Relaxed structures from a DFT study of Zr on B's site in BP (F-43m)

They can include metastable forms and reference structures, such as a clean host or a free molecule. Learned potentials proposed many of the starting structures, and made any amorphous part.

A periodic cell (B26P27Zr, atomic moments summing to 0.4 μB), relaxed in r2SCAN with forces of up to 0.27 eV/Å left:
54
Lattice="-6.8043 0 6.8043 0 6.8043 6.8043 -6.8043 6.8043 0" pbc="T T T"
Zr -0.577 0.565 0.483
B -4.507 2.26 2.25
B -6.754 4.46 2.324
B -4.457 6.76 2.327
P -3.379 3.384 3.374
P -5.643 5.649 3.394
P -7.9 7.907 3.393
B -6.756 2.313 4.472
B -9.064 4.541 4.534
B -4.508 4.515 4.536
B -6.775 6.779 4.533
B -2.313 6.76 4.469
B -9.051 9.055 4.513
P -10.186 7.926 5.647
P -7.92 10.191 5.646
P -5.646 3.393 5.655
P -3.39 5.65 5.653
P -7.922 5.662 5.656
P -5.657 7.927 5.656
B -6.775 4.531 6.787
B -9.054 6.797 6.798
B -4.523 6.782 6.787
B -11.265 9.109 6.776
B -6.791 9.058 6.798
B -9.105 11.269 6.775
P -7.905 3.407 7.888
P -10.192 5.658 7.916
P -5.657 5.662 7.92
P -7.924 7.93 7.925
P -3.402 7.913 7.889
P -10.194 10.2 7.927
P -5.652 10.196 7.917
P -12.15 8.094 8.123
P -8.093 12.142 8.129
B -9.057 4.512 9.052
B -6.792 6.798 9.062
B -13.558 9.108 9.11
B -9.05 9.058 9.077
B -11.336 11.343 9.074
B -9.106 13.564 9.109
P -7.928 5.657 10.176
P -10.199 7.913 10.206
P -5.653 7.935 10.177
P -12.477 10.246 10.228
P -7.901 10.202 10.206
P -10.241 12.482 10.231
B -11.341 9.073 11.338
B -6.803 4.572 11.365
B -4.567 6.809 11.365
P -8.163 8.169 12.075
P -10.25 10.255 12.454
P -12.569 12.577 12.524
B -9.124 9.13 13.533
B -11.384 11.39 13.597
